In the lab, unstrained CaO (Fm-3m) shows a band gap of 6.9 eV (direct, optical). r2SCAN+D3(BJ)-ATM predicts that rock salt calcium oxide (-1.6% equibiaxial strain in (111)) has a theoretical band gap of 4.15 eV.
In experiments on ZrIr2 (Fd-3m), the band gap is 0 eV (a metal, no gap). HISS predicts that ZrIr2 (Cmmm, No. 65) has a theoretical band gap of 0.00 eV.
SOGGA11 gives Ta3CN2 (Cm) a theoretical band gap of 0.00 eV.
Experiment gives CrSi2 (C40, P6222) at ambient pressure a band gap of 0.35 eV (single crystal). GGA-PBEsol predicts that hexagonal chromium disilicide (at a pressure of 5 GPa) has a theoretical band gap of 0.35 eV.
DFT-LDA gives Zr3Sb (Pm-3m) a theoretical band gap of 0.00 eV.
When unstrained IrSn2 (Fm-3m) is measured, the band gap is 0 eV (a metal, no gap). HSEsol+SOC gives IrSn2 (I4/mcm, No. 140) (with the lattice vectors of CoSn2) a theoretical band gap of 0.00 eV.
GGA-PBEsol predicts that Ga2SbSe (P4/mmm, No. 123) has a theoretical band gap of 0.00 eV.
When Sn3O4 (P21/c) is measured, the band gap is 2.46 eV (powder, nanostructure, UV-vis diffuse reflectance). HSE predicts that tritin tetroxide (P2_1/c, No. 14) ((100) in-plane biaxial strain of +3.6%, no out-of-plane cell relaxation) has a theoretical band gap of 2.90 eV.
SOGGA predicts that LaIrGa3 (I4mm) has a theoretical band gap of 0.00 eV.
HSE gives BTaO4 (F-43m) a theoretical band gap of 6.41 eV.
DFT-LDA predicts that InGaBAs3 (Cm, No. 8) has a theoretical band gap of 0.17 eV.
HSE gives Ti3C2N (P-3m1) a theoretical band gap of 0.00 eV.
HSE gives β1-Cu3Al (Fm-3m) (+0.75% uniaxial strain along [111]) a theoretical band gap of 0.00 eV.
In experiments on Cd0.75Hg0.25Te (alloy, F-43m), the optical gap is 1.15 eV (film, electrodeposited as x = 0.72, annealed at 300 C with Hg loss, optical absorption). B3LYP gives ordered Cd0.75Hg0.25Te (P-43m, No. 215) a theoretical band gap of 1.37 eV.
optPBE-vdW gives Ti3Au2NiInAl2 (Amm2, No. 38) a theoretical band gap of 0.00 eV.
HSE gives ordered Mg0.8Zn0.2Se (I-4m2, No. 119) a theoretical band gap of 3.28 eV.